formula, symmetry, case, functional, remark, average volume per atom [Å³/atom], measured
Mn3 N1 Ni1, "P4̄m2, no. 115", -, PBEsol, -, 10.4, Mn3 N1 Ni1 (Pm-3m): volume 11.74 Å³/atom (diffraction)
ScAlN2, I41/amd, -1.5% biaxial strain in the (110) plane, mBEEF, -, 9.8, -
VAu2, Immm, -, PET-OMat-S (machine-learned potential), not the ground state; doubtful: it relaxed to a cell whose proportions differ from the given one's by over 8%, 16.8, VAu2 (Cmcm): volume 15.93 Å³/atom (diffraction)
NbTe2, R3m, -, r2SCAN+rVV10, -, 27.2, NbTe2 (C2/m): volume 26.20 Å³/atom (diffraction)
H1 I2 K1, "I4/mcm, no. 140", +3% biaxial strain in the (001) plane, r2SCAN, -, 36.3, -
Cs3 Rb5 Se4, "Pm, no. 6", -, PET-OMAD-S (machine-learned potential), -, 39.9, -
Al1 Y1 Zn2, "R3̄m, no. 166", -, PET-MAD-S 1.6 (machine-learned potential), -, 19.4, -
NaScH4, Cmcm, -, PET-MAD-S 1.6+D3(BJ) (machine-learned potential), doubtful: it relaxed to a cell whose proportions differ from the given one's by over 8%, 10.6, -
N1 Ru1 Ta1, "P4/nmm, no. 129", -, r2SCAN, -, 11.9, -
B19 WIr, "Pmma, no. 51", -1.5% biaxial strain in the (010) plane, vdW-DF2, -, 15.9, unstrained WIr (Pmma): volume 14.78 Å³/atom (diffraction)
MgThI6, P-31m, -, SevenNet-l3i5+D3(BJ) (machine-learned potential), -, 41.2, -
S1 Se1 Zr1, "P3m1, no. 156", +1% biaxial strain in the (0001) plane, vdW-DF, -, 27.0, -
Cd2 Hg1 S1 Te3 Zn1, "Amm2, no. 38", -, PBEsol, -, 30.1, -
MgZr2Sn, P4/mmm, -, revTPSS, -, 21.3, -
rhombohedral LaFeO₃, -, -, MACE-MPA-0 (machine-learned potential), -, 12.5, "LaFeO3 (Pnma): volume 12.14 Å³/atom (275 K, diffraction)"
RbH, P63/mmc, -, PBEsol, -, 25.5, "RbH (Fm-3m): volume 27.35 Å³/atom (298 K, diffraction)"
Au1 Pt1, "P4/nmm, no. 129", -, optB88-vdW, -, 16.9, -
CdMn2TiO6, R3, -, PBEsol, -, 10.7, -
As3 B1 Ga3 N1, "Amm2, no. 38", -, BEEF-vdW, -, 18.2, -
Ge1 Ru10 Si1, "C2/m, no. 12", -, HSE06, -, 13.4, -
Ca1 Cu1 Pt1 Si2, "I4̄m2, no. 119", -1.2% biaxial strain in the (001) plane, r2SCAN, -, 16.5, -
Mg1 Te1, "R3̄m, no. 166", -2% uniaxial strain along [11-20], rev-vdW-DF2, -, 32.8, unstrained Mg1 Te1 (P63mc): volume 32.42 Å³/atom (diffraction)
Ag1 Cu2 Sn2, "P6̄m2, no. 187", -, r2SCAN, -, 19.4, -
Au1 Sb1 Sr2, "Amm2, no. 38", -, r2SCAN, -, 32.2, -
S6 Se2 Sn3 Ti1, "C2/m, no. 12", -, PET-OMat-S (machine-learned potential), -, 24.2, -
Al4 Ir1 La2 Pd1, "Amm2, no. 38", -, PBEsol, -, 20.4, -
ZnSe, P3m1, +3% biaxial strain in the (0001) plane, r2SCAN, -, 23.7, unstrained ZnSe (F-43m): volume 22.76 Å³/atom (diffraction)
Ir1 Si1 Ta1, "F4̄3m, no. 216", -4.5% uniaxial strain along [111], HSE06, -, 16.8, unstrained Ir1 Si1 Ta1 (Pnma): volume 14.64 Å³/atom (diffraction)
Ta₂GaC MAX phase, -, +2.4% biaxial strain in the (0001) plane, LDA, -, 14.0, -
B1 CaTe, -, +4.5% biaxial strain in the (110) plane, OFR2, -, 33.2, unstrained CaTe (Fm-3m): volume 31.93 Å³/atom (diffraction)
Al1 In1 N2, "Pmn2₁, no. 31", -, vdW-DF2, -, 14.0, -
Hf1 S6 Sn2, "R3̄, no. 148", at 1.5 GPa, optB88-vdW, -, 22.4, -